Calculated properties

With HSE, we obtain for Y3PSb2 (P-3m1) (+0.75% biaxial strain in the (0001) plane) a cell volume per atom of 27.4 A^3/atom. Calculations on NaSbS2 (C2/c, no. 15) with HSE yield a cell volume per atom of 24.5 A^3/atom. Experiment gives NaSbS2 (P-1) a volume of 23.95 Å³/atom (diffraction). With LDA, we obtain for CI4 (I-42m, no. 121) (-0.8% uniaxial strain along [110]) a cell volume per atom of 32.5 A^3/atom. Calculations on Sr2RhCdN (P4/mmm) with r²SCAN yield a cell volume per atom of 22.9 A^3/atom. Calculations on ordered InSe0.5S0.5 (P-3m1, no. 164) with rev-vdW-DF2 yield a cell volume per atom of 28.4 A^3/atom. Calculations on C18H12N2S2 (P-1) (at 4 GPa) with BEEF-vdW (remark: doubtful: it relaxed to a cell whose proportions differ from the given one's by over 8%) yield a cell volume per atom of 9.4 A^3/atom. With HSE, we obtain for SnHgSe2 (I-42d) a cell volume per atom of 33.8 A^3/atom. Calculations on Y2ScZn6Al6 (Fmmm, no. 69) (+1.2% uniaxial strain along [001]) with HSE yield a cell volume per atom of 18.3 A^3/atom. Calculations on Au6Al (R-3) (at 15 GPa) with GGA-PBEsol yield a cell volume per atom of 15.8 A^3/atom. With GGA-PBEsol, we obtain for AlB4NP4 (R3m, no. 160) (at 20 GPa) a cell volume per atom of 10.3 A^3/atom. Calculations on Tl4C2SeS5 (C2) with GGA-PBEsol yield a cell volume per atom of 24.3 A^3/atom. Calculations on AgCuZnGeTe4 (I-4, no. 82) (-2% biaxial strain in the (001) plane) with GGA-PBEsol yield a cell volume per atom of 27.6 A^3/atom. Calculations on B3AlSb3As (Pmm2) with r²SCAN yield a cell volume per atom of 19.5 A^3/atom. Calculations on NaSrPbNbO6 (F-43m, no. 216) with r²SCAN yield a cell volume per atom of 13.7 A^3/atom. With SG4, we obtain for Hg3S2Se (P-4m2, no. 115) (P-4m2 order with 44% unlike pairs) a cell volume per atom of 26.6 A^3/atom. Calculations on Ir5Cu2Ni (R-3m) with MACE-MPA-0 (machine-learned potential) yield a cell volume per atom of 13.5 A^3/atom.